How well do first-principles methods describe sulphohalite (Na6(SO4)2ClF)?

Volume
- calculated, HSE: 14.31 Å³/atom
- calculated, SevenNet-l3i5 (machine-learned potential): 14.75 Å³/atom
- calculated, PBE+D4: 14.3 Å³/atom
- calculated, GGA-PBEsol: 14.21 Å³/atom
- calculated, r²SCAN: 14.04 Å³/atom
- expt.: 14.19 Å³/atom (diffraction)

Lattice constant a
- calculated, GGA-PBEsol: 10.08 Å
- expt.: 10.1 Å (sulfohalite, powder X-ray diffraction)
- expt.: 10.065 Å (sulphohalite)

Density
- calculated, HSE: 2.48 g/cm³
- calculated, r²SCAN: 2.53 g/cm³
- calculated, GGA-PBEsol: 2.497 g/cm³
- expt.: 2.505 g/cm³ (sulphohalite, measured specific gravity)
- expt.: 2.5 g/cm³ (sulphohalite)
- expt.: 2.51 g/cm³ (sulfohalite)
- expt.: 2.48 g/cm³ (sulfohalite, calculated from measured cell, X-ray density)